Calculated properties

[r2SCAN+U (on a learned potential's structures, which DFT didn't relax again where its forces were small, with any size correction from that potential's own relaxations)] pyrophanite (MnTiO3) (R-3), ion: Cu, by: interstitial, directions: 1: diffusion barrier of interstitial copper along the most favourable path = 1.229 eV
[hybrid DFT (HSE06)] Bi3ScO6 (R-3): calculated Eg (direct) = 3.62 eV
[r2SCAN+rVV10] ordered Mg0.8Zn0.2Se (P2_1): rigidity modulus = 18 GPa, E = 49 GPa
[r2SCAN+rVV10] Zn2SiO4 (I-42d): formation energy per atom = -2.28 eV atom⁻¹; vs experimental value: Zn2SiO4 (R-3): formation enthalpy -1636.7 kJ/mol, or -2.4233 eV/atom (298 K)
[DFT-PBEsol] HfZr4C5 (I4/mmm): V/N = 12.6 Å3/atom
[DFT (r2SCAN)] BaMg8Hg16Cd7S32 (I-42m), (001) slab: surface formation energy = 0.40 J/m^2
[DFT (r2SCAN)] NdIrSi3 (I4mm), (110) slab: surface formation energy = 1.46 J/m^2
[r2SCAN+rVV10] Ta3AsTe3 (P63/m), (10-10) surface: E_vac − EF = 4.78 eV
[DFT (r2SCAN)] ZnBeTe2 (I-42d), (102) surface: surface formation energy = 0.37 J/m^2
[DFT (r2SCAN)] BaAg2Ge2 (I4/mmm), (110) slab: E_vac − EF = 3.49 eV
[hybrid DFT (HSE06)] scandium oxyorthosilicate (C2/c): calculated VBM–CBM gap = 6.50 eV
[the study of adsorption in HSE06+D4 (starting from r2SCAN's structures)] Al2AsP (P-4m2), (112) surface (remark: at this coverage): adsorption energy ΔE_H calculated with HSE06+D4 = 0.41 eV
[band alignment in G0W0 (on r2SCAN's bands)] TlGaF6 (R-3), (01-12) slab: ionization energy (G0W0) = 12.84 eV, G0W0 electron affinity = 6.32 eV
[hybrid DFT (HSE06)] MgZn2Te3 (Imm2): calculated Eg (direct) = 2.50 eV, calculated Eg^SOC = 2.20 eV
[r2SCAN+rVV10] Ca2AgInTe4 (I-42m), (110) surface: surface formation energy = 0.40 J/m^2
[r2SCAN+rVV10] Ti4ON4 (I4/m), (130) slab: surface formation energy = 1.58 J/m^2
[DFT (r2SCAN)] MgAl2SnN4 (I-42m): clamped-ion permittivity ε∞ computed with the r2SCAN functional = 4.90
[BEEF-vdW, on RPBE's structures] Cu7Al (Fm-3m), (100) slab, slab: large: BEEF-vdW sulfur adsorption energy E_ads = -1.72 eV
[DFT (r2SCAN)] Sr5CuNb36O96 (P1): formation energy per atom = -2.92 eV atom⁻¹
[r2SCAN+rVV10] EuI3 (Cmcm), (041) surface: surface formation energy = 0.17 J/m^2
[DFT (r2SCAN)] ZrGe2O6 (P-31m), (10-11) slab: ionization potential (IP) = 7.38 eV
[DFT (r2SCAN)] NiCu6 (R-3m): formation energy per atom = 0.05 eV atom⁻¹
[DFT (r2SCAN)] ZnGa2SnO6 (R3): net magnetization = 0.00 μB per atom
[hybrid DFT (HSE06)] orthorhombic inverse perovskite Sr3SiO: calculated VBM–CBM gap = 0.76 eV; vs experimental value: optical gap 0.84 eV (from a Tauc plot for a direct gap, at room temperature, by diffuse reflectance, on a pressed powder)
[DFT (r2SCAN)] BiTaO4 (Pnna) (remark: without LO-TO splitting): highest Γ-point phonon frequency = 902 1/cm
[r2SCAN+rVV10] titanium trisulfide (P2_1/m): D_calc = 3.22 g/cm3, E_hull (compound itself excluded from the hull) = -25 meV per atom, cohesive energy (E_coh) = 4.70 eV atom⁻¹; vs experimental value: density 3.25 g/cm³ (x-ray)
[a learned potential, on slabs that it relaxed and DFT didn't] cesium ruthenate (Pnma): area-weighted surface energy of the Wulff shape (MLIP-relaxed slabs, no DFT relaxation) = 0.29 J/m^2, area fraction of the dominant facet family in the Wulff shape (MLIP-relaxed slabs, no DFT relaxation) = 22 %, flatness of the Wulff polyhedron based on surface slabs relaxed only with a machine-learned force field = 1.11, elongation of the equilibrium crystal shape from slabs relaxed with a machine-learned potential rather than DFT = 1.04, Wulff particle sphericity Ψ (surface slabs relaxed by a machine-learning force field, not DFT) = 0.962
[DFT (r2SCAN)] GdNiSb2 (P4/nmm), (201) surface: surface formation energy = 0.84 J/m^2
[hybrid DFT (HSE06)] BaSrZnWO6 (I-4), spin polarization neglected: V/N = 13.0 Å3/atom
[DFT (r2SCAN)] Sr3Bi4 (Cmcm), (010) slab: surface formation energy = 0.41 J/m^2
[DFT (r2SCAN)] yttrium carbodiimide (R-3c), (01-12) slab: electron affinity at the semilocal level = 2.16 eV, IE (semilocal DFT) = 6.58 eV
[the study of doping limits (r2SCAN, against HSE06's band edges)] Hf3SnO8 (P1): p-type doping limit above the VBM = 1.06 eV, EC − EF at the n-type doping limit = 0.92 eV